compound  symmetry  system  method  remark  result  experimental value
tetragonal GeO2  -  biaxially strained by -0.5% in the (001) plane  PBEsol  -  shear modulus (Hill average) 134.3 GPa; Young's modulus (Hill average) 339.4 GPa; elastic constant C11 303.9 GPa; elastic constant C12 186.6 GPa; elastic constant C13 172.6 GPa  unstrained GeO2 (P42/mnm): C11 = 337.2 GPa (single crystal, ultrasonics), C12 = 188.2 GPa (single crystal, ultrasonics); unstrained GeO2 (rutile structure, P42/mnm): C13 = 187.4 GPa (298 K); unstrained GeO2 (rutile, P42/mnm): shear modulus = 150.9 GPa (293 K, Hill average of single-crystal elastic constants, ultrasonic pulse); unstrained GeO2 (tetragonal, P42/mnm): Young's modulus = 378 GPa (isotropic average)
tetragonal Al1 In2 N2 P1  I-4m2, No. 119  -  SevenNet-0 (machine-learned potential)  doubtful: it relaxed to a cell whose proportions differ from the given one's by over 8%  shear modulus (Hill average) 14.62 GPa; Young's modulus (Hill average) 41.75 GPa; elastic constant C11 139.3 GPa; elastic constant C12 52.39 GPa; elastic constant C13 88.99 GPa; elastic constant C33 135.5 GPa  -
tetragonal Co1 Ru1 Si2 Zr1  I-4m2, No. 119  -  SevenNet-0 (machine-learned potential)  -  shear modulus (Hill average) 49.23 GPa; Young's modulus (Hill average) 135.3 GPa; elastic constant C11 221.6 GPa; elastic constant C12 137.4 GPa; elastic constant C13 156.9 GPa; elastic constant C33 290.9 GPa  -
trigonal Cd1 Hg1 S2  P3m1, No. 156  -  PBEsol  -  shear modulus (Hill average) 16.45 GPa; Young's modulus (Hill average) 45.25 GPa; elastic constant C11 84.74 GPa; elastic constant C12 52.94 GPa; elastic constant C13 44.38 GPa  -
hexagonal Ba1 Li1 Sb1  P63/mmc, No. 194  -  PBEsol  -  shear modulus (Hill average) 25.07 GPa; Young's modulus (Hill average) 60.03 GPa; elastic constant C11 72.64 GPa; elastic constant C12 13.75 GPa; elastic constant C13 21.10 GPa  -
cubic Pb3 Sn1 Te4  Pm-3m, No. 221  -  PBEsol  -  shear modulus (Hill average) 28.00 GPa; Young's modulus (Hill average) 69.79 GPa; highest zone-centre vibration of the computed cell 85.96 cm⁻¹; energy of mixing from PbTe and SnTe in the Fm-3m structure 5.096 meV/atom; Poisson's ratio (Hill average) 0.246; longitudinal speed of sound in a polycrystal 3.244 km/s  -
monoclinic As2 Ca6 I3 P1  C2/m, No. 12  -  PET-OMAD-S (machine-learned potential)  -  shear modulus (Hill average) 19.91 GPa; Young's modulus (Hill average) 49.19 GPa; highest zone-centre vibration of the computed cell 261.8 cm⁻¹; energy of mixing from Ca2PI and Ca2AsI in the R-3m structure 0.199 meV/atom; Poisson's ratio (Hill average) 0.235; longitudinal speed of sound in a polycrystal 3.901 km/s  -
rock-salt MgSe  Fm-3m  -  PET-OMAD-S (machine-learned potential)  -  shear modulus (Hill average) 42.32 GPa; Young's modulus (Hill average) 103.8 GPa; elastic constant C11 124.7 GPa; elastic constant C12 32.38 GPa; elastic constant C44 39.93 GPa; highest zone-centre vibration of the computed cell 220.8 cm⁻¹  -
cubic Ge2 Pt1 W1  Fm-3m, No. 225  -  PET-MAD-S 1.6 (machine-learned potential)  -  shear modulus (Hill average) 70.40 GPa; Young's modulus (Hill average) 189.8 GPa; elastic constant C11 346.0 GPa; elastic constant C12 139.5 GPa; elastic constant C44 54.23 GPa; Poisson's ratio (Hill average) 0.348  -
delafossite CuScO2  R-3m, No. 166  -  LDA  -  shear modulus (Hill average) 47.96 GPa; Young's modulus (Hill average) 131.0 GPa; elastic constant C11 234.5 GPa; elastic constant C12 79.50 GPa; elastic constant C13 121.4 GPa  -
MgZnSe2  P-4m2  -  PET-MAD-S 1.6 (machine-learned potential)  -  shear modulus (Hill average) 22.64 GPa; Young's modulus (Hill average) 59.56 GPa; elastic constant C11 90.85 GPa; elastic constant C12 25.11 GPa; elastic constant C13 44.45 GPa; elastic constant C33 74.39 GPa  -
Zn4Se3S  P-43m  -  PET-OMAD-S (machine-learned potential)  -  shear modulus (Hill average) 29.24 GPa; Young's modulus (Hill average) 76.22 GPa; highest zone-centre vibration of the computed cell 285.1 cm⁻¹; energy of mixing from ZnSe and ZnS in the F-43m structure 6.492 meV/atom; Poisson's ratio (Hill average) 0.303; longitudinal speed of sound in a polycrystal 4.501 km/s  -
rhombohedral Br1 Li1 O3  R3m, No. 160  -  SevenNet-0 (machine-learned potential)  -  shear modulus (Hill average) 5.40 GPa; Young's modulus (Hill average) 14.66 GPa; elastic constant C11 51.09 GPa; elastic constant C12 28.00 GPa; elastic constant C13 0.11 GPa; elastic constant C33 22.60 GPa  -
YInN2  P3m1  -  PBEsol  -  shear modulus (Hill average) 34.91 GPa; Young's modulus (Hill average) 94.94 GPa; elastic constant C11 191.9 GPa; elastic constant C12 108.8 GPa; elastic constant C13 99.82 GPa  -
rhombohedral Al1 B1 P2  R3m, No. 160  -  PBEsol  -  shear modulus (Hill average) 71.72 GPa; Young's modulus (Hill average) 176.2 GPa; elastic constant C11 197.1 GPa; elastic constant C12 48.12 GPa; elastic constant C13 53.02 GPa  -
B1 HfN  -  -  PET-OMAD-S (machine-learned potential)  -  shear modulus (Hill average) 159.6 GPa; Young's modulus (Hill average) 398.4 GPa; elastic constant C11 582.4 GPa; elastic constant C12 104.3 GPa; elastic constant C44 121.1 GPa; Poisson's ratio (Hill average) 0.248  shear modulus = 141 GPa (isotropic average), Young's modulus = 498 GPa (rock salt, orientation average from single-crystal elastic constants), C11 = 679 GPa (295 K, neutron scattering), C12 = 119 GPa (rock salt), C44 = 150 GPa (295 K, neutron scattering), Poisson's ratio = 0.25 (cubic)
trigonal Ga2 In1 N3  P3m1, No. 156  -  PET-OMAD-S (machine-learned potential)  -  shear modulus (Hill average) 74.78 GPa; Young's modulus (Hill average) 193.7 GPa; elastic constant C11 271.8 GPa; elastic constant C12 100.8 GPa; elastic constant C13 86.90 GPa; elastic constant C33 326.7 GPa  -
NaCl-type CdS  -  -  PBEsol  -  shear modulus (Hill average) 37.96 GPa; Young's modulus (Hill average) 98.98 GPa; elastic constant C11 143.8 GPa; elastic constant C12 54.19 GPa; elastic constant C44 33.96 GPa; Poisson's ratio (Hill average) 0.304  CdS (P63mc): Young's modulus = 45 GPa; CdS (hexagonal, P63mc): shear modulus = 15 GPa (polycrystal, 293 K), Poisson's ratio = 0.38 (293 K, polycrystal average from single-crystal data)
cubic O4 Si1 Sn2  Fd-3m, No. 227  -  PET-OMat-S (machine-learned potential)  -  shear modulus (Hill average) 24.78 GPa; Young's modulus (Hill average) 69.58 GPa; elastic constant C11 168.1 GPa; elastic constant C12 97.25 GPa; elastic constant C44 19.45 GPa; Poisson's ratio (Hill average) 0.404  -
cubic Pd1 Rh3  Pm-3m, No. 221  -  PET-OMAD-S (machine-learned potential)  -  shear modulus (Hill average) 131.5 GPa; Young's modulus (Hill average) 338.9 GPa; highest zone-centre vibration of the computed cell 232.1 cm⁻¹; energy of mixing from Pd and Rh in the Fm-3m structure 94.56 meV/atom; Poisson's ratio (Hill average) 0.289; longitudinal speed of sound in a polycrystal 5.940 km/s  -
cubic I1 Na1  Fm-3m, No. 225  -  PBEsol  -  shear modulus (Hill average) 9.15 GPa; Young's modulus (Hill average) 23.30 GPa; elastic constant C11 36.18 GPa; elastic constant C12 7.58 GPa; elastic constant C44 6.74 GPa  shear modulus = 8.59 GPa, Young's modulus = 22 GPa, C11 = 30.07 GPa (cubic, single crystal, 300 K), C12 = 8.9 GPa (NaCl type, single crystal, 298 K), C44 = 7.4 GPa (295 K)
3R-CuAlO2  -  -  PET-OMAD-S (machine-learned potential)  -  shear modulus (Hill average) 76.63 GPa; Young's modulus (Hill average) 201.3 GPa; elastic constant C11 293.4 GPa; elastic constant C12 80.34 GPa; elastic constant C13 93.31 GPa; elastic constant C33 570.8 GPa  -
rhombohedral Al1 As2 B1  R3m, No. 160  biaxially strained by -2.25% in the (0001) plane  PBEsol  -  shear modulus (Hill average) 56.59 GPa; Young's modulus (Hill average) 143.1 GPa; elastic constant C11 173.4 GPa; elastic constant C12 50.33 GPa; elastic constant C13 58.60 GPa; elastic constant C33 240.4 GPa  -
trigonal Al1 Ga1 P2  P3m1, No. 156  -2% axial strain in the [0001] direction  PBEsol  -  shear modulus (Hill average) 47.31 GPa; Young's modulus (Hill average) 120.8 GPa; elastic constant C11 158.0 GPa; elastic constant C12 61.43 GPa; elastic constant C13 46.92 GPa  -